Calculated properties

compound & symmetry & system & measured & method & result \\
\hline
Zn2Ni3Si & R-3m & - & - & PBEsol & mean atomic volume 11.9 Å3/atom \\
Cd3GeI8 & R-3m & +1% biaxial strain in the (0001) plane & - & rVV10 & softest optical mode frequency at q = 0 (negative if unstable) 32.98 cm⁻¹ \\
scrutinyite (lead(IV) oxide) & - & ε_[100] = -0.5%, uniaxial & unstrained PbO2 (Pbcn): volume 13.49 Å³/atom (diffraction) & PBEsol & mean atomic volume 13.7 Å3/atom \\
Cd4SeTe3 & Pm & -1.5% equibiaxial strain in (001), other strain components zero & - & TPSSh & calculated direct band gap 1.300 eV \\
Zr3Hf2TiGe2Si & Amm2 & - & - & PBEsol & DOS within ~0.4 eV of EF 0.674 states/eV per atom; VRH shear modulus G 82.83 GPa; aggregate Young's modulus Y (VRH) 207.3 GPa; Γ-point frequency of the computational cell's topmost phonon branch 425.6 cm⁻¹; ΔH_mix relative to Zr3Ti3Ge2Si (P-62m) and Zr3Hf3Ge2Si (P-62m) 5.850 meV atom⁻¹; Poisson's ratio (Voigt–Reuss–Hill average) 0.251 \\
LaAuS2 & Pnnm & - & - & PBEsol & compression modulus 53 GPa \\
niobium disulphide & R-3m & under 1.5 GPa & - & rVV10 & DOS within ~0.2 eV of EF 0.641 states/eV per atom; Fermi velocity averaged over the Fermi surface 4.149 10⁵ m/s \\
molybdenum diphosphide & C2/m & - & - & LDA & mean atomic volume 14.1 Å3/atom \\
Ti3RuAg4 & P4/mmm & - & - & r²SCAN+D3(BJ)-ATM & formation enthalpy -0.11 eV per atom \\
Lu2InF7 & Cmmm & - & - & r²SCAN & mean high-frequency relative permittivity 2.593; n∞ (orientational average) 1.610 \\
TiCoAgCu & F-43m & - & - & PBEsol & magnetic moment 0.17 μ_B/atom \\
BaAuZn2Ga & I4mm & - & - & r²SCAN+rVV10+SOC & DOS within ~0.2 eV of EF 0.484 states/eV per atom \\
HfTaSi2C4 & P3m1 & - & - & PBEsol & DOS within ~0.2 eV of EF 0.260 states/eV per atom; VRH shear modulus G 59.12 GPa; aggregate Young's modulus Y (VRH) 160.9 GPa; single-crystal elastic constant C11 339.6 GPa; single-crystal elastic constant C12 110.2 GPa; single-crystal elastic constant C13 115.5 GPa \\
sulphur & Cmme & - & S (Fddd): volume 25.78 Å³/atom (diffraction) & r²SCAN+D3(BJ) & mean atomic volume 24.1 Å3/atom \\
Hf2SnS2Se4 & P3m1 & -3% equibiaxial strain in (0001) & - & r²SCAN+D3(BJ) & softest optical mode frequency at q = 0 (negative if unstable) 17.78 cm⁻¹ \\
Ag3NbS2TeSe & Cm & -1% equibiaxial strain in (001) & - & r²SCAN+D3(BJ)-ATM & calculated energy band gap 1.50 eV \\
Zn2Si & Fm-3m & -1% equibiaxial strain in (001) & - & r²SCAN & DOS within ~0.2 eV of EF 0.191 states/eV per atom; Fermi velocity averaged over the Fermi surface 10.12 10⁵ m/s; ΔE vs. the undeformed cell 0.630 meV atom⁻¹; avg. in-plane stress (+ = tension) -0.812 GPa \\
fluorite-type PtSn2 & Fm-3m & +2.4% equibiaxial strain in (110) & - & OFR2 & calculated energy band gap 0.00 eV \\
Li4HfPtO6 & C2 & - & - & AM05 & mean high-frequency relative permittivity 4.615; n∞ (orientational average) 2.148 \\
MgHg3SeTe3 & R3m & -0.8% equibiaxial strain in (0001) & - & r²SCAN & calculated energy band gap 0.00 eV \\
Mo2Cr3Fe & R-3m & ε_[11-20] = +3%, uniaxial & - & LDA & DOS within ~0.2 eV of EF 1.472 states/eV per atom; ΔE vs. the undeformed cell 9.312 meV atom⁻¹; uniaxial stress (tension positive) 7.952 GPa \\
K2PtO2 & Cmc21 & - & - & r²SCAN & static relative permittivity 8.1 \\
CoNiB2 & Amm2 & - & - & BEEF-vdW & mean atomic volume 8.0 Å3/atom \\
Mg2CdTeO6 & R3 & - & - & HSE06+BSE & n at 589 nm including e–h interaction 1.988 \\